With DFT-PBEsol, we obtain for O5TaV (I4mm) a lattice constant a of 5.094 Å, a lattice constant c of 9.163 Å, a density of 4.357 g/cm³ and a mean distance to the nearest neighbour of 1.799 Å.

With DFT (LDA), we obtain for ordered Si0.5Ge2.5N4 (Pm) a lattice constant a of 7.946 Å, a lattice constant b of 3.043 Å, a lattice constant c of 7.960 Å, a density of 5.007 g/cm³, a mean distance to the nearest neighbour of 1.801 Å and a β of the conventional cell of 119.9 °.

Calculations on AlAsBSb (P3m1) with DFT-PBE yield a lattice constant a of 3.860 Å, a lattice constant c of 6.530 Å, a density of 4.621 g/cm³ and a mean distance to the nearest neighbour of 2.255 Å.

Calculations on S3Zr (P2_1/m) (+2% (001) biaxial strain) with r2SCAN+D3(BJ) yield a lattice constant a of 5.239 Å, a lattice constant b of 3.706 Å, a lattice constant c of 8.888 Å, a density of 3.636 g/cm³, a mean distance to the nearest neighbour of 2.340 Å and a shortest distance from S to its first shell of neighbours of 2.065 Å. When S3Zr (P21/m) is measured, a = 5.12, b = 3.62, c = 8.98 Å (powder X-ray diffraction, on the paper's own axes). When unstrained S3Zr (P21/m) is measured, the density is 3.82 g/cm³.

With DFT-PBEsol, we obtain for Ge3NiPt7Si5 (Pm) (-2.4% (001) biaxial strain) a lattice constant a of 5.431 Å, a lattice constant b of 3.516 Å, a lattice constant c of 12.36 Å, a density of 12.54 g/cm³, a mean distance to the nearest neighbour of 2.402 Å and a shortest distance from Pt to its first shell of neighbours of 2.383 Å.

With PBE+D3(BJ), we obtain for BiSSbTe2 (R3m) (-1.2% (0001) biaxial strain) a lattice constant a of 4.147 Å, a lattice constant c of 29.30 Å, a density of 7.057 g/cm³, a mean distance to the nearest neighbour of 2.916 Å, a shortest distance from Bi to its first shell of neighbours of 3.017 Å and a longest distance from Bi to its first shell of neighbours of 3.271 Å.

Calculations on Hf2N7Ti5 (Immm) (-1.2% (001) biaxial strain) with DFT-PBEsol yield a lattice constant a of 3.005 Å, a lattice constant b of 4.261 Å, a lattice constant c of 21.41 Å, a density of 8.412 g/cm³, a mean distance to the nearest neighbour of 2.109 Å and a shortest distance from Hf to its first shell of neighbours of 2.130 Å.

Calculations on GeO3Sr (R32) (pressurized to 15 GPa) with DFT-PBE yield a lattice constant a of 5.596 Å, a lattice constant c of 13.19 Å, a density of 5.802 g/cm³, a mean distance to the nearest neighbour of 1.997 Å, a shortest distance from O to its first shell of neighbours of 1.919 Å and a longest distance from O to its first shell of neighbours of 1.962 Å. In experiments on GeO3Sr (triclinic, P-1) at ambient pressure, the density is 4.47 g/cm³ (direct density measurement).

Calculations on Bi3GaSc2 (P-6m2) (-2.25% (11-20) biaxial strain) with DFT-PBE yield a lattice constant a of 4.627 Å, a lattice constant c of 9.001 Å, a density of 7.607 g/cm³, a mean distance to the nearest neighbour of 2.963 Å, a shortest distance from Bi to its first shell of neighbours of 3.003 Å and a longest distance from Bi to its first shell of neighbours of 3.169 Å.

Calculations on Ta2VC3 (Immm) (-2.4% biaxial strain in the (100) plane) with DFT-PBEsol yield a lattice constant a of 3.130 Å, a lattice constant b of 4.261 Å, a lattice constant c of 9.010 Å, a density of 12.40 g/cm³, a mean distance to the nearest neighbour of 2.131 Å and a shortest distance from C to its first shell of neighbours of 2.130 Å.

With DFT-r2SCAN, we obtain for BiNaO6Ti2 (R3) (+0.8% uniaxial deformation along [0001]) a lattice constant a of 5.456 Å, a lattice constant c of 13.75 Å, a density of 5.953 g/cm³, a mean distance to the nearest neighbour of 1.963 Å, a shortest distance from Na to its first shell of neighbours of 2.449 Å and a longest distance from Na to its first shell of neighbours of 2.497 Å. When unstrained Na0.5Bi0.5TiO3 (alloy, rhombohedral perovskite, R3c) is measured, the density is 6.01 g/cm³ (ceramic, X-ray density, powder XRD Rietveld).

Calculations on Li4NCl (R-3m) (-1% biaxial strain in the (0001) plane) with DFT-PBEsol yield a lattice constant a of 3.576 Å, a lattice constant c of 19.71 Å, a density of 1.763 g/cm³, a mean distance to the nearest neighbour of 2.061 Å, a shortest distance from Cl to its first shell of neighbours of 2.481 Å and a longest distance from Cl to its first shell of neighbours of 2.481 Å. As measured, unstrained Li4NCl (R-3m) has a = 3.662, c = 19.772 Å (powder).

Calculations on HfTi3O8 (Immm) with DFT-PBE yield a lattice constant a of 6.633 Å, a lattice constant b of 6.676 Å, a lattice constant c of 12.15 Å, a density of 5.556 g/cm³, a mean distance to the nearest neighbour of 1.970 Å and a shortest distance from Hf to its first shell of neighbours of 2.072 Å.

Calculations on Y2Zr3Al3 (Amm2) (+1% biaxial strain in the (010) plane) with DFT-PBE yield a lattice constant a of 5.057 Å, a lattice constant b of 6.427 Å, a lattice constant c of 11.18 Å, a density of 4.866 g/cm³, a mean distance to the nearest neighbour of 2.982 Å and a shortest distance from Al to its first shell of neighbours of 2.890 Å.

With DFT-r2SCAN, we obtain for Si6TaTiV (P2) (+2% uniaxial deformation along [010]) a lattice constant a of 4.650 Å, a lattice constant b of 6.609 Å, a lattice constant c of 4.675 Å, a density of 5.965 g/cm³, a mean distance to the nearest neighbour of 2.549 Å and a shortest distance from Ta to its first shell of neighbours of 2.619 Å.

With DFT-PBEsol, we obtain for TaWGe2Si2 (C2/m) (+1% biaxial strain in the (010) plane) a lattice constant a of 8.857 Å, a lattice constant b of 3.256 Å, a lattice constant c of 6.626 Å, a density of 10.61 g/cm³, a mean distance to the nearest neighbour of 2.685 Å and a shortest distance from Si to its first shell of neighbours of 2.683 Å.

With r2SCAN+D3(BJ), we obtain for Mo2S3Se (P-3m1) a lattice constant a of 3.201 Å, a lattice constant c of 24.99 Å, a density of 5.497 g/cm³ and a mean distance to the nearest neighbour of 2.423 Å.

Calculations on As3I3ScV (Pm) (+1.2% (001) biaxial strain) with PBE+D3(BJ) yield a lattice constant a of 5.674 Å, a lattice constant b of 3.776 Å, a lattice constant c of 10.83 Å, a density of 5.185 g/cm³, a mean distance to the nearest neighbour of 2.633 Å and a shortest distance from V to its first shell of neighbours of 2.592 Å.

Calculations on Al5As3GaSb3 (Pm) (+1% uniaxial deformation along [001]) with DFT-PBEsol yield a lattice constant a of 7.233 Å, a lattice constant b of 4.180 Å, a lattice constant c of 10.35 Å, a density of 4.215 g/cm³, a mean distance to the nearest neighbour of 2.533 Å and a shortest distance from Ga to its first shell of neighbours of 2.509 Å.

Calculations on LuOs2Si2 (I4/mmm) with DFT-r2SCAN yield a lattice constant a of 4.153 Å, a lattice constant c of 9.470 Å, a density of 12.43 g/cm³, a mean distance to the nearest neighbour of 2.532 Å, a shortest distance from Si to its first shell of neighbours of 2.378 Å and a longest distance from Si to its first shell of neighbours of 2.418 Å. Measurements on it find a = 4.12, c = 9.573 Å.

With DFT-PBE, we obtain for IrMoO6 (P4/mmm) (pressurized to 10 GPa) a lattice constant a of 3.738 Å, a lattice constant c of 7.488 Å, a density of 6.096 g/cm³, a mean distance to the nearest neighbour of 1.866 Å, a shortest distance from Mo to its first shell of neighbours of 1.861 Å and a longest distance from Mo to its first shell of neighbours of 1.869 Å.

Calculations on GePd4Pt2Si2 (Amm2) (-1.6% uniaxial deformation along [001]) with DFT-PBE yield a lattice constant a of 3.639 Å, a lattice constant b of 11.12 Å, a lattice constant c of 6.663 Å, a density of 11.64 g/cm³, a mean distance to the nearest neighbour of 2.476 Å and a shortest distance from Pt to its first shell of neighbours of 2.377 Å.

Calculations on MoN2O2Ti (C2/m) (-0.5% (010) biaxial strain) with DFT-PBEsol yield a lattice constant a of 12.63 Å, a lattice constant b of 3.733 Å, a lattice constant c of 6.560 Å, a density of 4.580 g/cm³, a mean distance to the nearest neighbour of 1.847 Å and a shortest distance from O to its first shell of neighbours of 1.801 Å.

With DFT-PBEsol, we obtain for polar orthorhombic HfO2 (Pca2_1) a lattice constant a of 5.208 Å, a lattice constant b of 4.998 Å, a lattice constant c of 5.022 Å, a density of 10.70 g/cm³, a mean distance to the nearest neighbour of 2.050 Å and a shortest distance from O to its first shell of neighbours of 2.021 Å. In experiments on HfO2 (phase not stated), the density is 10.2 g/cm³.